Within BEEF-vdW, cubic TaMn₄Ru intermetallic in F4̄3m, #216 (+1% isotropic strain within the (111) plane) is found to have a volume of 12.6 Å³ per atom.

Within OFR2, cubic cadmium lanthanum oxide (CdLa₃O) in Pm3̄m, #221 (+1% uniaxial deformation along [110]) is found to have a volume of 25.5 Å³ per atom.

Within DFT (r2SCAN), trigonal calcium vanadium zinc fluoride (CaVZnF₆) in P312, #149 is found to have a volume of 13.2 Å³ per atom.

PtPd2Li in P4/mmm was studied in DFT (r2SCAN), where its volume equals 14.2 Å³ per atom.

triclinic H₂GaCl₅ in P1, #1 was studied in PET-OMAD-S+D3(BJ) (machine-learned potential), where its volume equals 21.6 Å³ per atom.

Within hybrid DFT (HSE06), orthorhombic Au₃Ag intermetallic in Cmmm, #65 is found to have a volume of 17.6 Å³ per atom.

Within AM05, tetragonal CdZnSSe in P4̄m2, #115 is found to have a volume of 24.2 Å³ per atom.

orthorhombic GaAl₂P₂As in Imm2, #44 was studied in PET-OMAD-S (machine-learned potential), where its volume equals 21.1 Å³ per atom.

hexagonal yttrium copper arsenide (YCuAs) in P6₃/mmc, #194 was studied in PET-OMAD-S (machine-learned potential), where its volume equals 18.4 Å³ per atom.

Within vdW-DF-C09, rhombohedral calcium magnesium selenide (CaMgSe₂) in R3m, #160 is found to have a volume of 23.1 Å³ per atom.

Within DFT (r2SCAN), Cd3HgSe4 in R3m is found to have a volume of 29.0 Å³ per atom.

cinnabar-type HgSe in P3221 (+1.5% biaxial strain in the (11-20) plane) was studied in DFT (LDA), where its volume equals 24.6 Å³ per atom. Measurements on unstrained HgSe (F-43m) find a volume of 27.98 Å³/atom (diffraction).

Within hybrid DFT (HSE06), hexagonal CrRh₂ intermetallic in P6₃/mmc, #194 (-1% isotropic strain within the (112̄0) plane) is found to have a volume of 12.6 Å³ per atom.

Within PET-MAD-S 1.6 (machine-learned potential), tilasite (CaMgAsO₄F) (at 4 GPa) is found to have a volume of 11.7 Å³ per atom. Experimentally, CaMgAsO4F (C2/c) at ambient pressure has a volume of 12.11 Å³/atom (diffraction).

Within PET-MAD-S 1.6 (machine-learned potential), Ra2Mg4Se3S3 in C2 is found to have a volume of 25.8 Å³ per atom.

Within hybrid DFT (HSE06), monoclinic copper cadmium aluminum sulfide (CuCdAlS₃) in Cm, #8 (+1% isotropic strain within the (001) plane) is found to have a volume of 20.9 Å³ per atom.

SrAs3 in C2/m was studied in DFT-PBEsol, where its volume equals 24.9 Å³ per atom.

monoclinic AlIn₂Se₂P₂ in C2/m, #12 was studied in DFT (LDA), where its volume equals 21.0 Å³ per atom.

Within DFT (r2SCAN), hexagonal ZrO in P6̄2m, #189 is found to have a volume of 12.9 Å³ per atom. As measured, ZrO (Fm-3m) has a volume of 12.33 Å³/atom (diffraction).

Within PET-OMat-S (machine-learned potential), Li2MgZnAs2 in P-4m2 is found to have a volume of 18.8 Å³ per atom.

cubic VMnFeSn intermetallic in F4̄3m, #216 was studied in HISS, where its volume equals 12.7 Å³ per atom.

Within hybrid DFT (HSE06), orthorhombic scandium rhodium silicide (ScRh₂Si₂) in Fmmm, #69 is found to have a volume of 15.2 Å³ per atom.

Within PET-OMAD-S+D3(BJ) (machine-learned potential), Na3TaSSe3 in R3m is found to have a volume of 40.0 Å³ per atom.

monoclinic Zr₂TiS₃H₃Br₃ in Cm, #8 was studied in DFT (LDA), where its volume equals 16.1 Å³ per atom.

zincblende ZnS in F4̄3m, #216 (+3% uniaxial deformation along [110]) was studied in WC, where its volume equals 19.9 Å³ per atom. In experiments on unstrained ZnS (F-43m), the volume is 19.78 Å³/atom (diffraction).

orthorhombic cesium zinc tin silicide (Cs₄Zn₂SnSi) in Amm2, #38 was studied in hybrid DFT (HSE06), where its volume equals 41.9 Å³ per atom.

monoclinic Fr₂CsI₃Cl₆ in C2/m, #12 was studied in DFT-PBEsol, where its volume equals 35.1 Å³ per atom.

Within DFT-PBEsol, rhombohedral scandium aluminum nitride (ScAlN₂) in R3m, #160 is found to have a volume of 12.4 Å³ per atom.

tetragonal magnesium zirconium nitride (MgZr₃N₄) in I4/mmm, #139 was studied in DFT-PBEsol, where its volume equals 11.5 Å³ per atom.

tetragonal silver scandium sulfide (AgScS₂) in P4̄m2, #115 was studied in hybrid DFT (HSE06), where its volume equals 24.4 Å³ per atom.

Within DFT (r2SCAN), monoclinic La₃SbBiAs in C2/c, #15 (at 1.5 GPa) is found to have a volume of 33.1 Å³ per atom.

monoclinic zirconium tungsten titanium silicide (Zr₂WTiSi₄) in Pm, #6 was studied in MACE-MPA-0 (machine-learned potential), where its volume equals 16.0 Å³ per atom.